Computed values

Compound & Symmetry & System & Functional & Remark & Result & lab value \\
\hline
BaZnGe$_2$O$_6$ & R$\bar{3}$ & lattice parameters set to SrZnGe$_2$O$_6$ values & DFT-HSE06 & - & mean distance to the nearest neighbour 1.942 Å; mean distance from the Ba site to its 6 nearest neighbours 2.562 Å & - \\
Mn$_3$Cu$_5$ & P2/m & - & DFT-HSE06 & doubtful: it includes the strain energy of another functional's geometry & formation energy 0.1 eV per atom & - \\
Na$_2$CuF$_4$ & P2$_1$/c & - & DFT-HSE06 & - & magnetic moment 0.1 μB per atom & - \\
Y$_2$Ru$_2$O$_7$ pyrochlore & - & - & mTASK & - & density of states within about 0.4 eV of the Fermi level 0.191 states/eV per atom; spin polarisation near the Fermi level -99.02 %; largest spin moment on one atom 1.705 μB & ordered moment = 1.36 μB (cubic pyrochlore, for Ru, neutron powder diffraction) \\